Calculated properties

- calcium chromate (space group I41/a, No. 88): r2SCAN atomic volume 12.3 Å³ per atom; vs experiment: CaCrO4 (I41/amd): volume = 13.89 Å³/atom (diffraction)
- NaBr2(ClO2) (space group C2), gap: HSE06, wavelength: 589, thickness: 500: r2SCAN theoretical E_P at the smallest direct gap 1.12 eV
- KCuZrTe3 (space group Cmcm, No. 63), temperature: 300, doping: 20: r2SCAN with spin-orbit coupling electron conductivity effective mass m*_c (n = 10²⁰ cm⁻³, T = 300 K) 0.37 m_0, power factor S²σ at optimal electron doping at 300 K for a relaxation time of 10 fs 18.7 μW/(cm K²), maximum n-type power factor along the best axis at 300 K (τ = 10 fs) 59.1 μW/(cm K²), inertial (conductivity) effective mass at 300 K with 10²⁰ holes/cm³ 0.38 m_0
- Ba2HfTiO6 (space group Amm2, No. 38): r2SCAN calculated density 7.13 g/cm³, formation energy ΔE_cp relative to the most competing phases 3 meV/atom, cohesive energy per atom 6.74 eV/atom
- ThBeB (space group P-6m2, No. 187): PBE magnetic moment 0.00 μ_B/atom
- K2NiF4-type rubidium tetrafluorozincate: r2SCAN+rVV10 (remark: without LO-TO splitting) highest Γ-point phonon frequency 391 1/cm
- B1 barium monoxide: r2SCAN atomic volume 21.3 Å³ per atom
- AgHg2Te2I (space group Imm2, No. 44): HSE06+D3 theoretical band-gap energy 0.91 eV
- Zr5Bi3Sb (space group P63/mcm, No. 193): PBEsol, Reuss's bound at 300 K B_R (300 K, PBEsol) 101.4 GPa
- Heusler Ni2TaAl: r2SCAN r2SCAN resistivity of a square wire of width 8 nm at 300 K 73.2 μΩ cm
- hexagonal tantalum diboride: r2SCAN phonon-limited resistivity at 300 K along the most conductive direction (r2SCAN) 11.80 μΩ cm, ratio of the largest to the smallest principal resistivity calculated with r2SCAN 1, ρ_ph(77 K) from Ziman's formula with r2SCAN 1.82 μΩ cm, phonon-limited (1/ρ)(dρ/dT) at T = 300 K 0.41 % per K, r2SCAN Drude scattering time τ at 300 K 4.7 fs, r2SCAN plasma frequency 9.34 eV
- InSnTe (space group P3m1, No. 156): PBEsol calculated density 6.84 g/cm³, total density of states (TDOS) at E_F 0.52 per eV per atom
- lithium hexahydridoplatinate(IV) (space group Fm-3m, No. 225): HSE06 theoretical smallest valence-to-conduction band separation at the same k-point 5.64 eV
- TlInSe2 (space group P63/mmc): r2SCAN atomic volume 27.3 Å³ per atom; vs experiment: TlInSe2 (I4/mcm): volume = 27.90 Å³/atom (diffraction)
- KAlP2O7 (space group P21/c): HSE06 theoretical smallest valence-to-conduction band separation at the same k-point 7.49 eV
- Ba2ZnI2Cl4 (space group Fmm2): r2SCAN+rVV10 atomic volume 31.9 Å³ per atom
- double perovskite Ba2YBiO6 (space group Fm-3m, No. 225): r2SCAN, averaged at 300 K mean hole effective mass m_h* 2.20 m_0
- Lu2S2BrCl (space group Pmm2, No. 25): r2SCAN, of the electrons alone birefringence 0.308, refr. index 2.069
- Zr3AlN (space group Cmcm, No. 63): PBEsol, Reuss's bound at 300 K B_R (300 K, PBEsol) 138.8 GPa
- Li2PbSiS4 (space group I-42m, No. 121): time-dependent LDA energy loss at the strongest EEL peak by time-dependent density functional theory 18.1 eV
- Cs2Li2ZrPo4 (space group C2/m, No. 12): r2SCAN optical dielectric constant 8.50, frequency of the lowest-lying optical mode 29 1/cm, highest phonon frequency at Γ with the non-analytical term correction 328 1/cm, maximum principal refractive index n_max 3.41, largest principal component of the Born dynamical charge on zirconium 9.65 e
- BaBeS2 (space group I-4m2): r2SCAN+rVV10 magnetic moment 0.00 μ_B/atom
- antiperovskite Ca3TlN: phonons alone in PBEsol, at 300 K electronic mean free path ℓ at T = 300 K 5.2 nm
- Hf2CoCuSn2 (space group I-42d, No. 122), element: Sn: r2SCAN electric field gradient V_zz at the Sn site -4.07 10²¹ V/m², Sn quadrupolar asymmetry parameter η_Q 0.87